## SnZnAg₂S₂Se₂ in No. 42
r²SCAN+rVV10 results
remark: doubtful: it includes the strain energy of another functional's geometry
energy of formation: -0.45 eV per atom

## Sn₂Pb₃S₂Se₃ in No. 160, -1.5% (112̄0) biaxial strain, out-of-plane dimension fixed
r²SCAN+rVV10 results
energy relative to the unstrained cell: 5.105 meV/atom
mean in-plane stress, positive in tension: -2.112 GPa

## Sn₃S₄Se₂ in No. 12, uniaxially strained by -1.5% along [010]
r²SCAN+D3(BJ) results
lowest optical phonon at the zone centre (negative if imaginary): 52.20 cm⁻¹

## RbSr2TaO5 in Immm
DSH results
calculated band gap: 6.50 eV

## AgRb₃I₂ in No. 71
hybrid DFT (HSE06) results
volume: 51.8 Å³ per atom

## AuSr₂O₂Cl in No. 166
LAK results
remark: doubtful: it includes the strain energy of another functional's geometry
energy of formation: -2.43 eV per atom

## Al₂Sc₆BO in No. 225
SCAN results
calculated band gap: 0.00 eV

## Ni₂TiSi₂ in No. 139
DFT-LDA results
calculated band gap: 0.00 eV

## Au2InAlS2Se2 in C2, -3% biaxial strain in the (010) plane, other dimensions held
DFT-LDA results
calculated band gap: 1.64 eV

## rock-salt SrO in Fm-3m
DFT (r2SCAN) results
shear modulus (Hill average): 59.95 GPa
Young's modulus (Hill average): 148.2 GPa
elastic constant C11: 185.0 GPa
elastic constant C12: 47.94 GPa
elastic constant C44: 54.83 GPa
observed: shear modulus 58.7 GPa, Young's modulus 143 GPa (cubic, polycrystal, 293 K), C11 160.1 GPa (cubic, single crystal, 300 K), C12 46 GPa (rocksalt), C44 56 GPa (single crystal, single-crystal ultrasonics)

## B₄N₃P in No. 8, -0.5% (001) biaxial strain
DFT (r2SCAN) results
longest distance from N to its first shell of neighbours: 1.699 Å
strain normal to the (001) plane: 0.193 %

## HgZnSe2 in I-42d
SCAN+rVV10 results
hole mass (harmonic mean over directions): 0.117 m_e

## NiCo₂RuSi₈ in No. 123, +3% (001) biaxial strain, out-of-plane dimension fixed
rSCAN results
density of states within about 0.4 eV of the Fermi level: 0.376 states/eV per atom

## In₄TiN₅ in No. 119
DFT (r2SCAN) results
density of states within about 0.2 eV of the Fermi level: 0.231 states/eV per atom

## ScNi4Pb in Cmmm
hybrid DFT (HSE06) results
density of states within about 0.2 eV of the Fermi level: 0.587 states/eV per atom
shear modulus (Hill average): 51.22 GPa
Young's modulus (Hill average): 137.0 GPa
Poisson's ratio (Hill average): 0.338
longitudinal speed of sound in a polycrystal: 4.786 km/s
transverse speed of sound in a polycrystal: 2.369 km/s

## BiBa₄TeSBr in No. 119
DFT (r2SCAN) results
volume: 40.9 Å³ per atom